Calculated properties

BEEF-vdW predicts that V2FePd5 [I4/mmm] has a density of states within about 0.2 eV of the Fermi level of 1.174 states/eV per atom, a spin polarisation near the Fermi level of -23.01 % and a largest spin moment on one atom of 3.246 μB. vdW-DF2 predicts that bct In has a density of states within about 0.2 eV of the Fermi level of 0.661 states/eV per atom, a mean Fermi velocity of 10.65 10⁵ m/s, a Drude plasma energy (mean over directions) of 7.963 eV, a Drude plasma energy (in the basal plane) of 8.254 eV, a Drude plasma energy (along c) of 7.345 eV and a resistivity times mean free path, ρλ (mean over directions) of 9.083 10⁻¹⁶ Ω m². In the lab, it shows a plasma energy of 10.9 eV (unrestricted Drude plus two-Lorentz fit). HSE06 predicts that RhSi2 [Fm-3m] has a density of states within about 0.2 eV of the Fermi level of 0.293 states/eV per atom, a mean Fermi velocity of 9.828 10⁵ m/s, a shear modulus (Hill average) of 16.11 GPa, a Young's modulus (Hill average) of 46.91 GPa, an elastic constant C11 of 187.8 GPa and an elastic constant C12 of 172.1 GPa. optB88-vdW predicts that MoTa2Zr [P4/mmm, #123] has a density of states within about 0.2 eV of the Fermi level of 1.173 states/eV per atom and a mean Fermi velocity of 3.990 10⁵ m/s. r²SCAN gives Ta2SiGe3 [Cm] (on the lattice of Mo2SiGe3) a density of states within about 0.2 eV of the Fermi level of 0.241 states/eV per atom, a Drude plasma energy (mean over directions) of 5.920 eV and a resistivity times mean free path, ρλ (mean over directions) of 13.22 10⁻¹⁶ Ω m². PBEsol gives TiTaN2 [Pmn21, #31] (fixed TaWN2 cell) a density of states within about 0.2 eV of the Fermi level of 0.636 states/eV per atom. r²SCAN gives BiCa2Sb2 [Immm, #71] ((100) biaxial strain, ε = -1.2%) a density of states within about 0.2 eV of the Fermi level of 0.380 states/eV per atom, an energy relative to the unstrained cell of 1.861 meV/atom and a mean in-plane stress, positive in tension of -0.869 GPa. rev-vdW-DF2 gives Sn2SSe2Te [P3m1] a density of states within about 0.2 eV of the Fermi level of 0.230 states/eV per atom, a shear modulus (Hill average) of 15.23 GPa, a Young's modulus (Hill average) of 39.85 GPa, an elastic constant C11 of 76.31 GPa, an elastic constant C12 of 36.30 GPa and an elastic constant C13 of 21.89 GPa. AM05 predicts that Fe3PbGe2 [P-6m2] (on the lattice of Fe3Sn2Pb) has a density of states within about 0.2 eV of the Fermi level of 0.672 states/eV per atom, a spin polarisation near the Fermi level of -20.90 % and a largest spin moment on one atom of 2.529 μB. r2SCAN+rVV10 gives HfZrTiSe6 [P3m1] (on the lattice of HfZrTiS6) a density of states within about 0.2 eV of the Fermi level of 0.140 states/eV per atom. LDA predicts that MnPt [Pm-3m, #221] (remark: not the ground state) has a density of states within about 0.2 eV of the Fermi level of 0.778 states/eV per atom, a mean Fermi velocity of 4.736 10⁵ m/s, a spin polarisation near the Fermi level of -29.47 % and a largest spin moment on one atom of 3.585 μB. Experiment gives MnPt (P4/mmm) an ordered moment of 4.3 μB (powder, for Mn, 295 K, neutron diffraction). r2SCAN+D3(BJ) gives TaSi2 [Cmcm, #63] a density of states within about 0.2 eV of the Fermi level of 0.366 states/eV per atom. vdW-DF-cx predicts that Cu2Te2S [C2/m, #12] ((001) biaxial strain, ε = +1.5%) has a density of states within about 0.2 eV of the Fermi level of 0.462 states/eV per atom, an energy relative to the unstrained cell of 1.155 meV/atom and a mean in-plane stress, positive in tension of 0.368 GPa. PBEsol predicts that Ti6AgSn2 [P-62m] has a density of states within about 0.2 eV of the Fermi level of 1.030 states/eV per atom, a shear modulus (Hill average) of 45.73 GPa, a Young's modulus (Hill average) of 122.1 GPa, an elastic constant C11 of 184.3 GPa, an elastic constant C12 of 105.6 GPa and an elastic constant C13 of 102.6 GPa. r2SCAN+SOC gives Ga2In2Ba [I4/mmm, #139] (at p = 4 GPa) a density of states within about 0.2 eV of the Fermi level of 0.196 states/eV per atom. PBEsol predicts that Ga2SbS4 [I4/m, #87] ((001) biaxial strain, ε = +1.6%) (remark: doubtful: a missing or small moment may come from starting with too little spin, or none) has a density of states within about 0.2 eV of the Fermi level of 0.614 states/eV per atom.